Computed values

GaAgZr (I4mm); HSE06; volume per atom: 18.3 Å³ per atom
CuAg2C3N3S3 (Cm); r2SCAN; volume per atom: 20.5 Å³ per atom
ZnMoNbTi (P4mm); r²SCAN+rVV10; volume per atom: 15.9 Å³ per atom
Hg$_2$Ca (C2/m); r2SCAN (remark: doubtful); volume per atom: 25.2 Å³ per atom
KSnSe2S (P-1); PBEsol; volume per atom: 29.8 Å³ per atom
RaLi$_4$Sb$_2$ (R-3m); r²SCAN+rVV10; volume per atom: 25.5 Å³ per atom
Sr2Rh3Al (R-3m); PET-OMat-S (machine-learned potential); volume per atom: 19.7 Å³ per atom
NbTaSnS$_4$O$_2$ (Cm); SevenNet-0 (machine-learned potential); volume per atom: 20.5 Å³ per atom
SiO2 (P21), at 16 GPa; non-SCC DFTB (tight binding); volume per atom: 9.9 Å³ per atom [experiment: SiO2 (P3221) at ambient pressure: volume = 12.54 Å³/atom (diffraction)]
PtTiCa$_2$O$_6$ (I4/m); HSE06; volume per atom: 11.3 Å³ per atom
Fe$_2$CrCSn (P4/mmm); PET-OMat-S (machine-learned potential); volume per atom: 11.8 Å³ per atom
ordered In$_{0.5}$Al$_{0.5}$P (P-4m2); r2SCAN; volume per atom: 23.0 Å³ per atom